{"formula": "Ga₂B₂N₃As", "sg": "#156", "case": "external pressure of 6 GPa", "xc": "LDA", "remark": "doubtful: it relaxed to a cell whose proportions differ from the given one's by over 8%", "theoretical band-gap energy [eV]": 0.00}
{"formula": "CaAu₂", "sg": "#191", "xc": "PBEsol", "softest optical mode frequency at q = 0 (negative if unstable) [cm⁻¹]": 50.59}
{"formula": "CrPt₄", "sg": "#87", "xc": "r²SCAN", "remark": "not the ground state", "magnetization M [Bohr magnetons per atom]": 0.58}
{"formula": "C₈H₆O₄", "sg": "#2", "case": "external pressure of 2 GPa", "xc": "PET-OMAD-S+D3(BJ) (machine-learned potential)", "remark": "without LO-TO splitting", "highest phonon wavenumber at q = 0 (without LO–TO splitting) [cm⁻¹]": 3154}
{"formula": "Mg3Y3PtCuAl", "sg": "P-6", "xc": "r²SCAN", "optical reflectivity at a wavelength of 589 nm [%]": 62.12, "index of refraction at 589 nm": 2.332, "extinction coefficient k at 589 nm": 3.678, "index of refraction at 193 nm": 1.047, "extinction coefficient k at 193 nm": 1.965}
{"formula": "CaSrPBr", "sg": "#160", "xc": "r²SCAN", "average electron effective mass [mₑ]": 0.47}
{"formula": "CdHg₂S₂Se", "sg": "#160", "case": "biaxially strained by -2.25% in the (0001) plane, cell otherwise fixed", "xc": "HSE06", "theoretical direct band gap [eV]": 0.693, "energy relative to the unstrained structure [meV/atom]": 11.79, "average in-plane stress (tensile positive) [GPa]": -3.100}
{"formula": "ε-molybdenum trioxide", "case": "biaxially strained by -1.5% in the (001) plane, cell otherwise fixed", "experiment": "unstrained MoO3 (Pnma): refractive index 2.3", "xc": "rev-vdW-DF2", "photon energy at which the absorption coefficient reaches 10 μm⁻¹ [eV]": 2.935, "optical reflectivity at a wavelength of 589 nm [%]": 24.28, "index of refraction at 589 nm": 2.943, "extinction coefficient k at 589 nm": 0.000, "index of refraction at 193 nm": 1.750, "extinction coefficient k at 193 nm": 1.062}
{"formula": "Ru₂Co₃Ni", "sg": "#6", "case": "external pressure of 1.5 GPa", "xc": "r²SCAN", "near-Fermi-level density of states (DOS, window half-width ≈ 0.4 eV) [states/eV per atom]": 1.027, "spin polarization near the Fermi level [%]": -27.08, "largest local magnetic moment (spin contribution) [μ_B]": 1.929}
{"formula": "NbMoSi", "sg": "#62", "case": "external pressure of 10 GPa", "xc": "r²SCAN", "theoretical band-gap energy [eV]": 0.00}
{"formula": "MgHgSn₂As₄", "sg": "#82", "xc": "GAM", "arithmetic mean of the Voigt and Reuss shear moduli [GPa]": 22.29, "isotropic Young's modulus in the Voigt–Reuss–Hill (VRH) scheme [GPa]": 56.15, "second-order elastic constant C11 [GPa]": 59.08, "second-order elastic constant C12 [GPa]": 28.64, "second-order elastic constant C13 [GPa]": 29.10, "second-order elastic constant C33 [GPa]": 58.07}
{"formula": "Hf₅Pt₄Au", "sg": "#123", "xc": "r²SCAN", "near-Fermi-level density of states (DOS, window half-width ≈ 0.2 eV) [states/eV per atom]": 0.807}
{"formula": "Mn₁₄FeAl", "sg": "#38", "xc": "PBEsol", "remark": "doubtful", "density ρ [g/cc]": 8.392, "average nearest-neighbor distance [Å]": 2.367, "a [Å]": 8.013, "b-axis length [Å]": 4.882, "lattice parameter c [Å]": 8.618, "avg. NN distance at the Al site (12 neighbors) [Å]": 2.502}
{"formula": "GeSnS₂Se₂", "sg": "#8", "xc": "r2SCAN+D3(BJ)", "remark": "doubtful", "harmonic average of the effective mass of holes over crystal directions [mₑ]": 0.578}
{"formula": "C17H22B10", "sg": "P-1", "experiment": "a = 6.971, b = 11.76, c = 12.98 Å (single crystal, 293 K, single-crystal X-ray diffraction, on the paper's own axes)", "xc": "rVV10", "remark": "doubtful", "a [Å]": 6.754, "lattice parameter c [Å]": 12.59}
{"formula": "Nb₆GaGe", "sg": "#200", "xc": "M06-SX", "theoretical band-gap energy [eV]": 0.00}
{"formula": "ZnGa₂AsPO₇", "sg": "#146", "xc": "r²SCAN", "average electron effective mass [mₑ]": 0.69}
{"formula": "Cu₂InGaTe₄", "sg": "#42", "xc": "r²SCAN", "V/N [A^3/atom]": 28.8}
{"formula": "FePt₄PdSb", "sg": "#123", "xc": "MACE-MPA-0 (machine-learned potential)", "heat of formation [eV atom⁻¹]": -0.24}
{"formula": "Ti₂PtNiSi₂", "sg": "#160", "case": "+2.4% axial strain in the [112̄0] direction", "xc": "r²SCAN", "V/N [A^3/atom]": 15.7}
{"formula": "Re₂MoTe₆", "sg": "#12", "xc": "optB88-vdW", "near-Fermi-level density of states (DOS, window half-width ≈ 0.2 eV) [states/eV per atom]": 0.642}
{"formula": "HgAlSbS", "sg": "#160", "xc": "PET-OMat-S (machine-learned potential)", "V/N [A^3/atom]": 28.7}
{"formula": "ScBiTe", "sg": "#129", "xc": "LDA", "softest optical mode frequency at q = 0 (negative if unstable) [cm⁻¹]": 39.55}
{"formula": "double perovskite Ba₂MoNiO₆", "xc": "CHGNet 0.3.0 (machine-learned potential)", "remark": "not the ground state", "B_0 [GPa]": 115}
{"formula": "Cd6HgTe7", "sg": "R3m", "xc": "MACE-MPA-0 (machine-learned potential)", "second-order elastic constant C44 [GPa]": 10.40, "VRH Poisson's ratio": 0.338, "polycrystalline longitudinal sound velocity [km/s]": 2.955, "transverse acoustic velocity v_T in polycrystalline form [km/s]": 1.461, "Θ_D (elastic) [K]": 146.8}
{"formula": "FeNi₂B", "sg": "#62", "xc": "PBEsol", "maximum first-shell Ni–neighbour separation r_max [Å]": 2.015}
{"formula": "InAl₂P₂Bi", "sg": "#44", "xc": "PET-OMAD-S (machine-learned potential)", "B_0 [GPa]": 61}
{"formula": "Cu₃Se₂", "sg": "#155", "case": "biaxially strained by +1.2% in the (0001) plane", "xc": "HSE06", "near-Fermi-level density of states (DOS, window half-width ≈ 0.2 eV) [states/eV per atom]": 0.590}
{"formula": "KCuH₃", "sg": "#139", "xc": "r²SCAN", "density ρ [g/cc]": 2.955, "average nearest-neighbor distance [Å]": 1.791, "a [Å]": 5.312, "lattice parameter c [Å]": 8.416, "average distance from the Cu site to the atoms in its nearest-neighbour shell [Å]": 1.561}
{"formula": "Cu5RhPt2", "sg": "P3m1", "xc": "MACE-MPA-0 (machine-learned potential)", "V/N [A^3/atom]": 13.5}
{"formula": "dinickel germanide", "sg": "#194", "case": "-1.6% axial strain in the [112̄0] direction", "xc": "r²SCAN", "theoretical band-gap energy [eV]": 0.00}
{"formula": "Cs₄Mg₂Cd₂Sb₃As", "sg": "#42", "xc": "PBE0-1/3", "theoretical band-gap energy [eV]": 1.94}